First-principles data

At the DFT-r2SCAN level, triclinic LaMoO₄Br (P1̄, no. 2) shows a cell volume per atom of 19.9 Å³/atom.
According to DFT-r2SCAN, trigonal MnNiGa₃ (P3m1, no. 156) has a cell volume per atom of 14.8 Å³/atom.
At the r2SCAN+rVV10 level, hexagonal Cs₃Ge₅H (P6₃/mmc, no. 194) shows a cell volume per atom of 36.7 Å³/atom.
According to r2SCAN+rVV10, tetragonal SrHCl (strontium hydride chloride) (P4/nmm, no. 129) has a cell volume per atom of 19.2 Å³/atom. When it is measured, the volume is 19.55 Å³/atom (diffraction).
According to DFT-r2SCAN, tetragonal BaIr₂Al₂ (I4/mmm, no. 139) has a cell volume per atom of 20.9 Å³/atom.
At the DFT-r2SCAN level, rhombohedral Li₂Zr₂As₃ (R3̄m, no. 166) (without spin polarization) shows a cell volume per atom of 19.0 Å³/atom.
At the DFT-r2SCAN level, monoclinic La₂TcO₅ (P2₁/m, no. 11) shows a cell volume per atom of 16.6 Å³/atom.
At the r2SCAN+U level, orthorhombic LiNiSnO₄ (Imma, no. 74) shows a cell volume per atom of 11.0 Å³/atom.
At the DFT-r2SCAN level, rhombohedral Ca₂MgNi₇B₂ (R3̄m, no. 166) shows a cell volume per atom of 12.7 Å³/atom.
At the DFT-r2SCAN level, tetragonal Ca₃Fe₂O₆ (I4/mmm, no. 139) shows a cell volume per atom of 12.3 Å³/atom.
At the r2SCAN+rVV10 level, trigonal Ca₅SiSb₂ (P3̄m1, no. 164) shows a cell volume per atom of 33.7 Å³/atom.
At the r2SCAN+rVV10 level, Tl3BaCl5 (P212121) shows a cell volume per atom of 29.8 Å³/atom.
According to DFT-r2SCAN, monoclinic Pt₅Cu₄Sb (C2/m, no. 12) has a cell volume per atom of 14.4 Å³/atom.
According to DFT-r2SCAN, orthorhombic Ca₂RuCu (Amm2, no. 38) has a cell volume per atom of 23.1 Å³/atom.
At the r2SCAN+rVV10 level, KBi2CuS4 (Cmcm) shows a cell volume per atom of 24.0 Å³/atom. Experimentally, KBi2CuS4 (Cmc21) has a volume of 24.71 Å³/atom (diffraction).
At the DFT-r2SCAN level, IOF3 (Cm) shows a cell volume per atom of 16.0 Å³/atom.